Computed values

Crystal	Symmetry	Case	Method	Remark	Highest-frequency Γ mode without LO–TO splitting [1/cm]	experiment
AgAuS	P2₁/m	ε_biax = -1% in the (100) plane	r2SCAN+D3(BJ)	without LO-TO splitting	323	-
Sc₃Co₆In₂Ga	C2/m	-	DFT (r2SCAN)	without LO-TO splitting	284	-
ε-FeSi-type NiSi	-	under uniaxial strain of +2.4% in the [111] direction, other dimensions fixed	DFT (PBEsol)	without LO-TO splitting	369	NiSi (Pnma): highest zone-centre phonon 398 cm⁻¹ (film, Raman scattering at room temperature)
RuZnGa₂	P4/mmm	-	DFT (r2SCAN)	doubtful: it relaxed to a cell whose proportions differ from the given one's by over 8%; without LO-TO splitting	218	-